Computed values

formula  symmetry  case  functional  result  lab value
CsMgCl3  P63/mmc, hexagonal  -  r²SCAN  a-axis length 7.288 Å; lattice parameter c 6.162 Å  a = 7.26, c = 6.18 Å (single crystal, single-crystal X-ray diffraction)
Zr2Pt3S2Se8  P-3m1, trigonal  P_{S} defect, 1 in 6  PBE+D3(BJ)  a-axis length 3.722 Å; lattice parameter c 26.53 Å; average distance from the dopant site to its 3 nearest neighbors 2.561 Å; relative variation of the volume per atom -1.178 %  -
ordered Mg0.75Zn0.25F2  Immm, orthorhombic  -  GGA-PBEsol  a-axis length 6.153 Å; b 6.568 Å; lattice parameter c 6.586 Å  -
TaW5Mo2  Pm, monoclinic  -  GGA-PBEsol  a-axis length 2.743 Å; b 4.468 Å; lattice parameter c 10.35 Å  -
HgZnTe2  P3m1  Cl substituting for Te (next to 1 Hg and 3 Zn), 1 in 18  GGA-PBEsol  a-axis length 4.512 Å; lattice parameter c 7.286 Å; average distance from the dopant site to its 4 nearest neighbors 3.093 Å; relative variation of the volume per atom 1.795 %  -
WSiC2  P3m1, trigonal  As_{C} defect (next to 4 Si), under -0.5% of biaxial strain in the (0001) plane (on the ordered crystal's own axes), 1 in 16  GGA-PBEsol  a-axis length 3.077 Å; lattice parameter c 11.33 Å; average distance from the dopant site to its 4 nearest neighbors 2.252 Å; relative variation of the volume per atom 1.857 %  -
roquesite (CuInS2)  -  Ag_{Cu} defect, 1 in 8  GGA-PBEsol  a-axis length 5.512 Å; lattice parameter c 11.10 Å; average distance from the dopant site to its 4 nearest neighbors 2.478 Å; relative variation of the volume per atom 1.834 %  -
Ti2NbN3  C2/m, monoclinic  -  GGA-PBE  a-axis length 13.26 Å; b 3.039 Å; lattice parameter c 6.119 Å; density 6.380 g/cm³; mean nearest-neighbour distance 2.118 Å; angle β between the conventional lattice vectors a and c 103.1 deg  -
RuAsN  Pmn21, orthorhombic  -  GGA-PBEsol  a-axis length 2.826 Å; b 5.572 Å; lattice parameter c 4.688 Å; density 8.547 g/cm³; mean nearest-neighbour distance 1.968 Å; minimum interatomic distance 1.913 Å  -
NaCuO2  C2/m  Ag substituting for Cu, 1 in 6  GGA-PBE  a-axis length 6.653 Å; b 2.823 Å; lattice parameter c 6.158 Å; average distance from the dopant site to its 4 nearest neighbors 2.005 Å; relative variation of the volume per atom 2.271 %  -
Ba2InTaO6  P4/mmm, tetragonal  -  GGA-PBE  a-axis length 4.170 Å; lattice parameter c 8.580 Å; density 7.416 g/cm³; mean nearest-neighbour distance 2.204 Å; average bond length from Ba to its 12 closest atoms 2.986 Å  -
InGa2AlS6  Cm  -  PBE+D3(BJ)  a-axis length 15.95 Å; b 3.692 Å; lattice parameter c 7.084 Å; density 3.864 g/cm³; mean nearest-neighbour distance 2.327 Å; angle β between the conventional lattice vectors a and c 102.7 deg  -
LaH2F  P6/mmm  O substituting for H, 6.25% O  GGA-PBEsol  a-axis length 4.155 Å; lattice parameter c 4.613 Å; average distance from the dopant site to its 6 nearest neighbors 2.389 Å; relative variation of the volume per atom 0.886 %  -
Zn2AsBr  R3m  -  PBE+D3(BJ)  a-axis length 4.124 Å; lattice parameter c 20.31 Å; density 4.755 g/cm³; mean nearest-neighbour distance 2.440 Å; mean interlayer distance 6.771 Å  -
Au5InSn6  C2/m  Pb substituting for Sn (next to 6 Au), 16.7% Pb  GGA-PBEsol  a-axis length 23.11 Å; b 4.449 Å; lattice parameter c 5.567 Å; average distance from the dopant site to its 6 nearest neighbors 2.942 Å; relative variation of the volume per atom 1.582 %  -
thortveitite (Sc2Si2O7)  -  -  GGA-PBEsol  a-axis length 6.482 Å; b 8.489 Å; lattice parameter c 4.697 Å; angle β between the conventional lattice vectors a and c 102.7 deg  a = 6.503, b = 8.498, c = 4.682 Å (structure refinement, on the paper's own axes)